Computed values

rhombohedral copper chromium tantalum sulfide (Cu2Cr3TaS8) in #166 by DFT (r2SCAN) => volume 17.6 Å³/atom
cubic ordered Sr0.75Ca0.25O in #221 by DFT (r2SCAN) => volume 16.4 Å³/atom
CsCuUS3 in Cmcm by r²SCAN+rVV10 => volume 26.1 Å³/atom; vs lab value: volume = 26.11 Å³/atom (153 K, diffraction)
triclinic copper nickel fluoride (CuNiF5) in #2 by r²SCAN+U => volume 12.2 Å³/atom
rhombohedral rubidium lutetium selenide (RbLuSe2) in #166 by r²SCAN+rVV10 => volume 28.9 Å³/atom; vs lab value: volume = 29.06 Å³/atom (153 K, diffraction)
monoclinic NSSb in #14 by r²SCAN+rVV10 => volume 30.4 Å³/atom
tetragonal Bi2INdO4 in #123 by DFT (r2SCAN) => volume 19.3 Å³/atom; vs lab value: volume = 18.84 Å³/atom (diffraction)
LiGdSe2 in R-3m by DFT (r2SCAN) => volume 23.7 Å³/atom